Simulation summary

Task: estimate the GGA-PBE result for W3Ag (space group P2/m) (+3% biaxial strain in the (010) plane).
Answer: cell volume per atom 17.0 Å³ per atom

In experiments on unstrained Si (Fd-3m), the volume is 20.02 Å³/atom (300 K, diffraction).
Q: What does r2SCAN meta-GGA give for open-framework elemental silicon (Si24) (-2.25% biaxial strain in the (001) plane)?
A: The cell volume per atom is 21.1 Å³ per atom.

As measured, AlPO4 (I-4) has a volume of 12.94 Å³/atom (diffraction).
Q: What does GGA-PBEsol give for aluminium orthophosphate (AlPO4) (space group I-4)?
A: The cell volume per atom is 15.5 Å³ per atom.

Q: What does GGA-PBEsol give for Hf2ZrTiN4 (space group R3m) (+0.5% uniaxial strain along [11-20])?
A: The cell volume per atom is 11.0 Å³ per atom.

Task: estimate the r2SCAN meta-GGA result for Y2GeSiO7 (space group Cm) (+1.5% uniaxial strain along [001]).
Answer: cell volume per atom 13.6 Å³ per atom

Task: estimate the GGA-PBEsol result for GePb3C3Sn (space group P3m1) (at 6 GPa).
Answer: cell volume per atom 19.2 Å³ per atom

Q: What does r2SCAN meta-GGA give for cubic caesium manganese fluoride (remark: not the ground state)?
A: The cell volume per atom is 16.2 Å³ per atom.

Q: What does rigid-ion Morse (force field) give for MgZnO2 (space group Pmmn) (+2% biaxial strain in the (010) plane)?
A: The cell volume per atom is 9.5 Å³ per atom.

Task: estimate the PET-OMat-S (machine-learned potential) result for MoPdGe (space group P-62m) (+1.5% biaxial strain in the (10-10) plane).
Answer: cell volume per atom 15.7 Å³ per atom

Q: What does PET-OMAD-S (machine-learned potential) give for Ti2PtPdSi2 (space group Pmn21) (+2% biaxial strain in the (100) plane)?
A: The cell volume per atom is 14.7 Å³ per atom.

Task: estimate the GGA-PBE result for Ti2V2AlN3 (space group P63mc) (at 12 GPa).
Answer: cell volume per atom 10.3 Å³ per atom

Task: estimate the RPBE result for CoZnTe2 (space group P-3m1) (-1.5% uniaxial strain along [11-20]).
Answer: cell volume per atom 21.1 Å³ per atom